GFN1-xTB (tight binding) gives NbWSe5 (P21/m) a V/N of 18.4 Å³/atom.
r2SCAN predicts that tetragonal Fe4TiSi3 (P4/mmm) ((001) plane strained biaxially by +1%) has a V/N of 10.9 Å³/atom.
r2SCAN gives hexagonal RhAl3 (P6_3/mmc) a V/N of 15.2 Å³/atom.
SevenNet-l3i5 (machine-learned potential) gives orthorhombic La4PdAg3 (Pmm2) ((001) plane strained biaxially by -1.5%) a V/N of 28.0 Å³/atom.
MACE-MPA-0 (machine-learned potential) predicts that C15 CaNi2 has a V/N of 15.5 Å³/atom.
PET-MAD-S 1.6 (machine-learned potential) predicts that BaZrAs2 (P63/mmc) (+0.5% biaxial strain in the (10-10) plane) has a V/N of 27.1 Å³/atom.
PBEsol gives monoclinic Fe3CoMn2 (C2/m) ((001) plane strained biaxially by +0.8%) (remark: doubtful) a V/N of 10.5 Å³/atom.
LDA gives Mn4SiC2As (P-6m2) (remark: not the ground state; doubtful) a V/N of 10.1 Å³/atom.
r2SCAN+rVV10 predicts that Y2MnRu2 (Immm) has a V/N of 19.9 Å³/atom.
SevenNet-0 (machine-learned potential) gives RbDyO2 (R-3m) a V/N of 17.5 Å³/atom. Experimentally, it has a volume of 16.96 Å³/atom (diffraction).
PBEsol predicts that MgSn2HgTe4 (P2/m) has a V/N of 28.8 Å³/atom.
GFN1-xTB (tight binding) gives Pb3SnTe4 (C2/m) a V/N of 28.8 Å³/atom.
r2SCAN predicts that Ta4SnC2As (P-6m2) has a V/N of 15.0 Å³/atom.
LDA gives orthorhombic CsNa2CdF5 (Immm) a V/N of 15.5 Å³/atom.
r2SCAN predicts that UAl2 (Fd-3m) (+1% uniaxial strain along [001]) (remark: doubtful) has a V/N of 19.1 Å³/atom.
LAK predicts that orthorhombic Na2InGaTe4 (Amm2) has a V/N of 37.3 Å³/atom.
PBEsol gives hexagonal LiGeP (P6_3mc) a V/N of 18.3 Å³/atom.
PBEsol gives hexagonal YSiGe (P-6m2) (P-6m2 chemical order, 100% hetero-pairs) a V/N of 19.8 Å³/atom.
r2SCAN gives Lu2SSe2 (Immm) (+1% uniaxial strain along [001]) a V/N of 26.2 Å³/atom.
PBEsol predicts that monoclinic RuRhCo4 (C2/m) has a V/N of 12.5 Å³/atom.
LDA gives tetragonal TiMnS8 (P422) a V/N of 16.2 Å³/atom.
r2SCAN predicts that Sc2NbSb (Ama2) has a V/N of 20.9 Å³/atom.
PET-OMat-S (machine-learned potential) gives tetragonal LaYLiAl (P4mm) a V/N of 26.5 Å³/atom.
PBEsol gives monoclinic Ba2Ca2Zn2AsPBi2 (Cm) a V/N of 28.5 Å³/atom.
PBEsol predicts that trigonal Li2Ta2SeTe3 (P3m1) has a V/N of 20.8 Å³/atom.
MACE-MPA-0+D3(BJ) (machine-learned potential) gives monoclinic CaAu2GeS2Se2 (C2) ((100) plane strained biaxially by +2.4%) a V/N of 24.6 Å³/atom.
r2SCAN predicts that cubic Mg4Se3S (P-43m) has a V/N of 25.4 Å³/atom.
EAM (force field) gives L10 NiFe (P4/mmm) (uniaxially strained by +3% along [100]) (remark: not the ground state) a V/N of 10.4 Å³/atom. In the lab, unstrained NiFe (P4/mmm) shows a volume of 11.49 Å³/atom (diffraction).
HSE06 gives monoclinic CaMg2CdTe3Se (C2/m) a V/N of 27.0 Å³/atom.
SevenNet-0+D3(BJ) (machine-learned potential) predicts that rhombohedral MgCdHg2Se4 (R3m) (R3m chemical order, 40% hetero-pairs) has a V/N of 28.4 Å³/atom.
HSE06+D3 predicts that C18H12ClN3O3 (P-1) has a V/N of 10.3 Å³/atom. Experimentally, it has a volume of 10.51 Å³/atom (293 K, diffraction).
r2SCAN+D3(BJ) predicts that triclinic C6H12N2O8 (P-1) has a V/N of 8.6 Å³/atom. Measurements on it find a volume of 8.99 Å³/atom (120 K, diffraction).